First-principles data

We ran SevenNet-0 (machine-learned potential) on GaAlO3 [R32] and found that its mean atomic volume is 9.4 Å3/atom.
When Ag3CuNi2Sn2 [Pm] (strained +2.25% in shear between [100] and [010]) is calculated with DFT (PBE), the electronic density of states near the Fermi level (within about 0.2 eV) is 0.439 states/eV per atom.
We ran DFT (PBEsol) on AsAlNSb [P3m1] (with the lattice vectors of InAlNSb) (remark: without LO-TO splitting) and found that its ω_max(Γ) is 631 1/cm.
We ran DFT (r2SCAN) on Hf2TiVO8 [Cm] (-1.5% uniaxial strain along [001]) (remark: doubtful) and found that its electron effective mass is 3.91 m₀.
We ran PBE0 on Mo2SSeTe2 [P3m1] (+1% biaxial strain in the (0001) plane) (remark: doubtful) and found that its computed direct band gap is 1.032 eV.
We ran hybrid DFT (HSE06) on wurtzite ZnTe and found that its computed Eg is 2.11 eV. In the lab, ZnTe (P63mc) shows a band gap of 2.3 eV (nanostructure, micro-photoluminescence of single nanowires at room temperature).
We ran mBJ on Sr3HfSnO7 [I4mm] and found that its computed Eg is 4.65 eV.
When ordered HgS0.5Te0.5 [R-3m] is calculated with DFT (PBE), the density is 9.189 g/cc, the average nearest-neighbor distance is 2.890 Å, the a is 4.112 Å, the c lattice constant is 20.76 Å and the avg. NN distance at the Hg site (6 neighbors) is 2.941 Å.
When ordered W0.375Mo0.625N [Cm] is calculated with PET-MAD-S 1.6 (machine-learned potential), the mean atomic volume is 10.1 Å3/atom.
When CoSO4 [Cmcm] (no spin) is calculated with DFT (r2SCAN), the a is 5.138 Å, the b-axis lattice constant is 7.734 Å, the c lattice constant is 6.128 Å, the density is 4.227 g/cc and the average nearest-neighbor distance is 1.556 Å. When CoSO4 (Cmcm) is measured, a = 5.198 Å (298 K, powder X-ray diffraction, on the paper's own axes). When CoSO4 (low-temperature orthorhombic, NiSO4 type, Cmcm) is measured, the density is 3.87 g/cm³ (powder, 298 K).
When In4Al2As5Sb [P1] is calculated with mBJ, the hole effective mass (harmonic mean over directions) is 0.166 m₀.
When H2O [P42nm] (uniaxial [001] strain of +1.2%) is calculated with rev-vdW-DF2, the electron effective mass is 0.45 m₀.
We ran DFT (PBEsol) on Sr2VSnS6 [P-3m1] and found that its density is 4.037 g/cc, its average nearest-neighbor distance is 2.580 Å, its a is 6.557 Å, its c lattice constant is 5.936 Å and its avg. NN distance at the V site (6 neighbors) is 2.401 Å.
When Hf2ZrC2N [P3m1] (+1.2% biaxial strain in the (0001) plane) is calculated with PET-OMat-S (machine-learned potential), the total energy per atom referenced to zero strain is 5.543 meV per atom and the mean biaxial stress (tension positive) is 5.877 GPa.
We ran DFT (PBEsol) on Cs5NaSe3 [P-62m] and found that its electron effective mass is 0.30 m₀.
When CaCdGeP2 [P63mc] (uniaxial [11-20] strain of -2%) is calculated with hybrid DFT (HSE06), the computed Eg is 0.25 eV.